Computed values

ZrO2 [P42/nmc], -2.4% biaxial strain in the (001) plane; PBE; a-axis lattice constant 3.524 Å; c-axis lattice parameter 5.328 Å; mass density 6.184 g/cm3; average distance from each atom to its closest neighbor 2.047 Å; shortest Zr nearest-neighbour distance 2.047 Å; maximum first-shell Zr–neighbour separation r_max 2.047 Å [measured: unstrained ZrO2 (tetragonal, P42/nmc): a = 5.11 Å (face-centred fluorite-type cell), density 6.13 g/cm³]
Mo3Ni2RuSi3 [P3m1, No. 156], (0001) in-plane biaxial strain of +1%; LDA (remark: doubtful); DOS near EF (about ±0.2 eV) 0.298 states/eV per atom
BaO3Ta [Pm-3m, No. 221]; r2SCAN; longitudinal wave velocity of the polycrystalline aggregate 6.107 km s⁻¹; transverse wave speed cT in a polycrystalline solid 3.376 km s⁻¹; Debye temperature (elastic) 467.6 K
CdMg4Se5 [R3m, No. 160]; PBE+D3(BJ); enthalpy of formation -1.11 eV per atom
Al2As2InP [I-4m2, No. 119], at p = 1 GPa; r2SCAN; V/N 23.4 Å³ per atom
MoNbO5 [I4mm, No. 107]; r2SCAN (remark: doubtful); c-axis lattice parameter 9.317 Å; average distance from the Nb site to its 5 nearest neighbors 1.927 Å
LiNaSc2Te4 [P4/mmm, No. 123]; AM05; lowest q = 0 optical phonon frequency ν_opt (minus sign if imaginary) -39.50 1/cm
LuMn3Ni4O12 [Im-3]; PBE+U; V/N 9.9 Å³ per atom
AuInSn3 [Cc], -1.5% uniaxial strain along [001]; revPBE; DOS near EF (about ±0.2 eV) 0.409 states/eV per atom
C3GeSi2 [P63mc, No. 186], -2.4% biaxial (11-20) strain at constant perpendicular cell length; GFN1-xTB (tight binding); electron band mass 0.60 mₑ
AlGa3In2N6 [P3m1, No. 156]; PBE (remark: doubtful: it includes the strain energy of another functional's geometry); enthalpy of formation -0.30 eV per atom
HfNb2O8V [Cmmm, No. 65], ε = +1.6% along [001], all other strain components zero; SevenNet-l3i5 (machine-learned potential); ΔE vs. the undeformed cell 3.443 meV/atom; uniaxial tensile stress (negative in compression) 5.650 GPa
K (elemental potassium) [Im-3m, No. 229]; optB88-vdW; V/N 72.3 Å³ per atom [measured: volume 71.77 Å³/atom (66 K, diffraction)]
TiNb2MoN4 [P3m1]; PET-MAD-S 1.6 (machine-learned potential); Hill shear modulus 181.8 GPa; modulus of elasticity (Hill average) 439.5 GPa; stiffness matrix element C11 456.9 GPa; stiffness matrix element C12 129.3 GPa; stiffness matrix element C13 138.0 GPa; stiffness matrix element C33 550.2 GPa
Mn3Ni2PtSb3 [P3m1, No. 156], (0001) in-plane biaxial strain of -3%; AM05; magnetic moment per atom 1.33 μ_B/atom
C2CoLu2Rh [Pmmm, No. 47]; PET-OMat-S (machine-learned potential); V/N 14.9 Å³ per atom
SiO2 [P6222], -1.5% uniaxial strain along [1-100]; PBEsol; avg. transverse strain εT 0.485 %
AlGa2InSb4 [Cm, No. 8]; LDA; enthalpy of formation -0.10 eV per atom
Si3Ge5 [Pmm2], +0.75% biaxial strain in the (100) plane; GFN1-xTB (tight binding) (remark: without LO-TO splitting); top zone-centre optical mode 390 1/cm
hexagonal zinc monoselenide, (0001) in-plane biaxial strain of +1.5%; GW (G0W0 from PBEsol); theoretical energy band gap 2.28 eV [measured: unstrained ZnSe (wurtzite, P63mc): band gap 2.8 eV]
AlO2Tl [Fd-3m, No. 227]; PBEsol (remark: without LO-TO splitting); top zone-centre optical mode 960 1/cm
Na2NiCl4 [I41/amd]; PBEsol; V/N 22.6 Å³ per atom
C5Si4Ta [R3m, No. 160]; LDA; DOS near EF (about ±0.2 eV) 0.284 states/eV per atom
MgO6Sc2Sn [P-6m2, No. 187]; PBEsol; electron band mass 0.63 mₑ